Calculated properties

Ta2NbSi6 (C222), at 5 GPa
functional: WC
D(EF): 0.345 states/eV per atom

Pb2HfNbO6 (P4mm), at 10 GPa
functional: RPBE
density of states N(E) averaged over approximately EF ± 0.2 eV: 0.370 states/eV per atom

La3ScO6 (P3m1)
functional: GGA-PBEsol
lattice parameter a: 3.809 angstrom
unit-cell parameter c: 11.72 angstrom
crystal density: 6.288 g/cm3
⟨dNN⟩: 2.292 angstrom

wurtzite InSb, wurtzite input cell
functional: GGA-PBE
formation energy: -0.1 eV/atom
experimental value: InSb (cubic, F-43m): formation enthalpy -30.5 kJ/mol (298 K)

Hf2SSe3 (P3m1)
functional: MACE-MPA-0+D3(BJ) (machine-learned potential)
formation energy: -1.5 eV/atom

Mo2SSe2Te (P3m1), biaxially strained by +1.5% in the (0001) plane, cell otherwise fixed
functional: PBE+D3(BJ)
computed band gap: 0.4 eV

Ag (Fm-3m)
functional: GGA-PBE
bulk modulus: 92 GPa
experimental value: bulk modulus 104 GPa (fcc, 293 K, adiabatic)

Hf2GeSiO8 (C2/m)
functional: mBJ
electron effective mass m*: 0.50 m₀

ScPb2BiO6 (P4/mmm)
functional: LAK
remark: doubtful
direction-averaged hole mass mh (harmonic mean): 0.573 m₀

Ni3S4 (Fd-3m), +1.5% uniaxial strain along [111]
functional: r²SCAN
cell volume per atom: 15 A^3/atom
experimental value: unstrained Ni3S4 (Fd-3m): volume 16.05 Å³/atom (diffraction)

NbGeO4 (Cmmm)
functional: MACE-MPA-0 (machine-learned potential)
bulk modulus: 190 GPa

ordered Ga0.5Al0.5N (P3m1), uniaxially strained by +1.2% along [1-100]
functional: GGA-PBE
elastic strain energy: 1.447 meV per atom
uniaxial stress (+ tensile, − compressive): 3.560 GPa